First-principles data

HSE run on rhombohedral Na2ZnSnCl6 in No. 146 finished: calculated E_gap = 3.80 eV
PET-OMat-S (machine-learned potential) run on cubic Mn3Si in No. 223, cell parameters taken from Mo3Si (remark: without LO-TO splitting) finished: maximum zone-center phonon frequency (no LO-TO splitting) = 184 1/cm
M11-L run on NaCaCoH6 in F-43m finished: me* = 0.84 m₀
r²SCAN run on monoclinic ordered Al0.5Ga1.5Se3 in No. 8 finished: average distance from Ga to its 4 nearest neighbors = 2.431 Å, average distance from Al to its 4 nearest neighbors = 2.412 Å
HSE run on fergusonite LuNbO4, +2% equibiaxial strain in (001), other strain components zero finished: nearest-neighbor distance averaged over all atoms = 1.943 Å, shortest O–neighbor distance in the first coordination shell = 1.849 Å, maximum first-shell O–neighbour separation r_max = 1.903 Å
GGA-PBEsol run on rhombohedral BaNiF6 in No. 166, [1-100] axis strained uniaxially by -1% finished: calculated smallest valence-to-conduction band gap at the same k-point = 1.431 eV
PET-OMat-S (machine-learned potential) run on Zr2AuAl3 in R-3m finished: ΔEf = -0.63 eV atom⁻¹
BEEF-vdW run on BeZnSnPbAs4 in I-4 finished: ΔEf = -0.09 eV atom⁻¹
HLE17 run on monoclinic Sr5BaO6 in No. 12 (remark: doubtful) finished: harmonic mean of the directional hole effective masses = 1.397 m₀
TM run on tetragonal Sr2SiGeN4 in No. 82 finished: harmonic mean of the directional hole effective masses = 1.557 m₀, ΔE_mix vs. I-42d SrGeN2 and I-42d SrSiN2 = 4.551 meV/atom
GGA-PBEsol run on orthorhombic ordered LaP0.75Sb0.25 in No. 65 finished: lowest q = 0 optical phonon frequency ν_opt (minus sign if imaginary) = 76.52 1/cm
HSE06+D3(BJ) run on In2Ga2Se3Te in R3m finished: ΔEf = -0.55 eV atom⁻¹
r²SCAN run on tetragonal Nb7Pt in No. 139, cell parameters taken from V7Pt finished: nearest-neighbor distance averaged over all atoms = 2.579 Å, mean first-shell distance at the Nb site = 2.725 Å
PET-OMAD-S (machine-learned potential) run on monoclinic K2Pd2PtTe4 in No. 12 finished: ΔEf = -0.54 eV atom⁻¹
HSE run on In3AlAs4 in P-4m2 finished: calculated E_gap = 0.93 eV
PET-OMAD-S+D3(BJ) (machine-learned potential) run on monoclinic ordered GaTe0.25Se0.75 in No. 6 finished: incompressibility = 36 GPa
optB88-vdW run on orthorhombic Lu3GeSe2 in No. 71 finished: lowest q = 0 optical phonon frequency ν_opt (minus sign if imaginary) = -38.03 1/cm
HSE06+D3 run on Bi2OS2 in P4/nmm, +2% biaxial strain in the (001) plane finished: average volume per atom = 22.1 Å³ per atom
MACE-MPA-0 (machine-learned potential) run on hexagonal YAl2 in No. 191 finished: lowest q = 0 optical phonon frequency ν_opt (minus sign if imaginary) = 143.4 1/cm
r²SCAN run on tetragonal GaAl6Sb7 in No. 119 finished: harmonic mean of the directional hole effective masses = 0.231 m₀
GGA-PBEsol run on Cu5Si in P-62m finished: elastic constant C33 = 300.2 GPa, elastic constant C44 = 57.10 GPa, VRH Poisson's ratio = 0.361, longitudinal acoustic velocity (polycrystalline average) = 5.353 km/s, polycrystalline shear wave velocity = 2.495 km/s, Debye temperature from elastic wave velocities = 371.4 K
r2SCAN+D4+SOC run on hexagonal Ca3NP in No. 194 finished: average volume per atom = 21.0 Å³ per atom [expt.: Ca3NP (Pm-3m): volume = 21.16 Å³/atom (diffraction)]
PET-OMat-S (machine-learned potential) run on trigonal TaV2SiC4 in No. 156, (10-10) biaxial strain, ε = +2% finished: average volume per atom = 12.2 Å³ per atom
GGA-PBEsol run on monoclinic VP2 in No. 12, [001] axis strained uniaxially by +0.8% (remark: without LO-TO splitting) finished: maximum zone-center phonon frequency (no LO-TO splitting) = 458 1/cm
HSE run on tetragonal Pt2Ni2GeSi in No. 99 finished: density of states N(E) averaged over approximately EF ± 0.2 eV = 0.095 states/eV per atom
rVV10 run on rhombohedral RuAlCl6 in No. 166, [0001] axis strained uniaxially by -1% (remark: not the ground state) finished: average volume per atom = 30.0 Å³ per atom
HSE run on Ti2AlC in R3m finished: average volume per atom = 13.7 Å³ per atom
HSE06+D3 run on monoclinic GeIBr2 in No. 12, at a pressure of 8 GPa finished: maximum first-shell I–neighbour separation r_max = 2.449 Å, change in cell volume = -35.50 %
HSE12s run on tetragonal ordered Ta0.5Nb0.5Pd in No. 123 finished: density of states N(E) averaged over approximately EF ± 0.2 eV = 0.664 states/eV per atom
r2SCAN+D3(BJ) run on monoclinic RbNaZnO2 in No. 15, cell parameters taken from KNaZnO2 finished: calculated E_gap = 2.68 eV
GGA-PBEsol run on Ba2LuSbO6 in Fm-3m finished: ⟨ε∞⟩ = 4.433, orientationally averaged refractive index in the long-wavelength limit = 2.105, birefringence (ne − no) = 0.000
GGA-PBEsol run on orthorhombic GaAl2N3 in No. 44, (001) biaxial strain, ε = +2% finished: calculated smallest valence-to-conduction band gap at the same k-point = 3.032 eV [expt.: GaAl2N3 (alloy, P63mc): band gap = 4.87 eV (film, optical transmittance and reflectance)]